Computed values

Compound; Symmetry; Case; experimental value; Functional; Remark; Result
rocksalt TiC; -; -; shear modulus = 193 GPa (298 K), Young's modulus = 462 GPa (298 K), Poisson's ratio = 0.19, C11 = 512 GPa (single crystal), C12 = 113 GPa; r2SCAN+D3; -; "isotropic shear modulus 199 GPa; isotropic Young's modulus 480 GPa; isotropic Poisson's ratio 0.204; elastic constant C11 554 GPa; elastic constant C12 129 GPa; elastic constant C13 129 GPa"
β-RuP₄; -; -; a = 4.713 Å (diffraction, on the paper's own axes); HSE06; -; "lattice constant a 4.704 Å; lattice constant b 7.140 Å; lattice constant c 7.507 Å; cell angle α 111.17 degrees; cell angle β 90.37 degrees; cell angle γ 100.42 degrees"
scheelite-type CaWO₄; -; -; C33 = 132.4 GPa (1.5 K, ultrasound velocities), C44 = 33.5 GPa (tetragonal, single crystal, 298 K), C66 = 44.9 GPa (single crystal, 293 K); PBE+U; -; "elastic constant C33 114 GPa; elastic constant C44 26.8 GPa; elastic constant C66 33.8 GPa"
Ba6BiB3S12; P21/c; on the r2SCAN+rVV10 structure; -; r2SCAN with spin-orbit coupling; -; calculated band gap 2.5 eV
TlBiS₂; #166; -; volume = 26.59 Å³/atom (295 K, diffraction); HSE06; -; volume 27 Å³ per atom
BaMn₂P₂; #139; -; -; PBE0; -; calculated band gap 1.8 eV
BaHgSe₂; #26; using the r2SCAN-rVV10 relaxed structure; band gap = 1.56 eV (optical diffuse reflectance spectroscopy); r2SCANh; -; calculated band gap 1.6 eV
Zn₂MoO₄(SeO₃); #4; -; volume = 13.87 Å³/atom (293 K, diffraction); r2SCANh; -; volume 14 Å³ per atom
uraninite (UO₂); -; -; a = 5.46 Å (cubic); r2SCAN+D3; -; lattice constant a 5.455 Å
Tl₄PbTe₃; #140; -; volume = 31.96 Å³/atom (diffraction); revPBE; -; volume 36 Å³ per atom
In₂Te₃; #44; using the r2SCAN-rVV10 relaxed structure; In2Te3 (F-43m): smallest direct gap = 1.14 eV (298 K); an optimally tuned hybrid with spin-orbit coupling; -; calculated least direct gap 1.02 eV
rock-salt LaS; Fm-3m; -; volume = 24.24 Å³/atom (diffraction); r2SCAN+D3; -; volume 25 Å³ per atom
B1 PbS; -; -; formation enthalpy = -98.32 kJ/mol, or -0.5095 eV/atom (single crystal, 298.15 K); B3LYP; -; energy of formation -0.6 eV per atom
tetragonal CsPb₂Br₅; -; -; bulk modulus = 11.5 GPa (tetragonal layered, high-pressure diffraction); PBEsol, Reuss's bound at 300 K, on the crystal relaxed again in that; -; bulk modulus 9 GPa
BiMg₂VO₆; #62; -; -; HSE06+D3; -; calculated least direct gap 4.65 eV
Cs₂ZnSn₃Se₈; #19; -; -; HSEsol; -; energy of formation -0.8 eV per atom
K₃Ta₂AsS₁₁; #9; -; volume = 24.22 Å³/atom (100 K, diffraction); rev-vdW-DF2; -; volume 24 Å³ per atom
KPb₂Cl₅; #14; -; volume = 27.44 Å³/atom (diffraction); HSE06; it relaxed far from the starting structure; volume 29 Å³ per atom
rocksalt InTe; -; -; -; r2SCAN+D3; the same as its TO mode, since it is a metal in this method; LO phonon at Γ 88.1 cm⁻¹
xenotime-type LuPO₄; -; -; volume = 11.44 Å³/atom (298 K, diffraction); vdW-DF3-opt2; -; volume 12 Å³ per atom
BaY₂ZnO₅; #62; -; -; PBE+D3; -; energy of formation -3.0 eV per atom
rock-salt RbI; Fm-3m; -; shear modulus = 4.9 GPa (polycrystal, 298 K), Young's modulus = 13.04 GPa (NaCl structure, polycrystal, 298 K, Voigt-Reuss-Hill average of single-crystal constants, from single-crystal elastic constants), Poisson's ratio = 0.309 (298.15 K), C11 = 25.56 GPa (cubic, single crystal, 300 K), C12 = 3.68 GPa (cubic, single crystal, 260 K); AM05; -; "isotropic shear modulus 4.74 GPa; isotropic Young's modulus 12.0 GPa; isotropic Poisson's ratio 0.272; elastic constant C11 20.4 GPa; elastic constant C12 3.0 GPa; elastic constant C13 3.0 GPa"
orthorhombic perovskite ScAlO₃; -; -; -; B3LYP; -; energy of formation -3.6 eV per atom
1T-FeI₂; -; using the Hubbard-U-corrected r2SCAN-rVV10 structure; -; G₀W₀@r2SCAN+U; -; calculated least direct gap 2.66 eV